When Ga2PN [Pmc21, No. 26] is calculated with DFT-r2SCAN, the crystal density is 4.976 g/cm³, the average distance from each atom to its closest neighbor is 2.071 angstrom, the mean nearest-neighbour (NN) distance of nitrogen for a coordination number of 4 is 2.007 angstrom and the mean nearest-neighbour (NN) distance of phosphorus for a coordination number of 4 is 2.320 angstrom.
We ran vdW-DF-cx on Ru3ZnSiGe [I4/mmm, No. 139] (remark: doubtful: it includes the strain energy of another functional's geometry) and found that its E_mix (ref. Ru3ZnSi2 and Ru3ZnGe2, both P4/mmm) is 13.92 meV per atom.
We ran LAK on HfZrTi2Nb2N6 [Amm2, No. 38] and found that its calculated bandgap is 0.00 eV.
We ran DFT-HSE06 on Au2Pd2SnSb [R3m] (on the lattice of Au2In2SnSb) and found that its calculated bandgap is 0.00 eV.
When La2Pd2Sn [Immm, No. 71] is calculated with DFT-PBEsol (remark: without LO-TO splitting), the top zone-centre optical mode is 161 cm^-1.
We ran DFT-PBEsol on Cs2HgGeS4 [C2, No. 5] and found that its Debye temperature from elastic wave velocities is 139.7 K.
We ran PET-MAD-S 1.6 (machine-learned potential) on La2C2N4ClF [Pm, No. 6] and found that its V/N is 15.3 A^3/atom.
We ran optB88-vdW on PtAu3 [C2/m, No. 12] (remark: without LO-TO splitting) and found that its top zone-centre optical mode is 169 cm^-1.
We ran DFT-PBEsol on In2Ga5P3As4 [R3m, No. 160] and found that its effective mass of electrons is 0.04 m₀.
We ran BLYP on SrIr2O6 [P-31m, No. 162] (sheared by +5.4% between the [11-20] and [1-100] axes) and found that its electronic DOS in a window of about ±0.2 eV centered on the Fermi energy is 0.873 states/eV per atom, its spin polarization near the Fermi level is 1.43 % and its highest spin magnetic moment among all atomic sites is 0.141 Bohr magnetons.
We ran revTPSS on MgScTi [P3m1, No. 156] and found that its E_form is 0.10 eV/atom.
We ran DFT-PBEsol on PbCdSn2Se4 [C2/m, No. 12] (remark: without LO-TO splitting) and found that its top zone-centre optical mode is 149 cm^-1.
We ran DFT-r2SCAN on Au3SnSb2 [I4/mmm, No. 139] and found that its V/N is 23.2 A^3/atom.
When Y2ScInN4 [Pmmm, No. 47] is calculated with M06-SX, the calculated bandgap is 2.04 eV.
When Zn4S3Se [P-4m2] (at 4 GPa) is calculated with CHGNet 0.3.0 (machine-learned potential), the frequency of the lowest Γ-point optical mode (negative values denote imaginary frequencies) is 57.48 cm^-1.
We ran DFT-r2SCAN on A15 trimolybdenum silicide and found that its V/N is 14.6 A^3/atom. As measured, it has a volume of 14.58 Å³/atom (diffraction).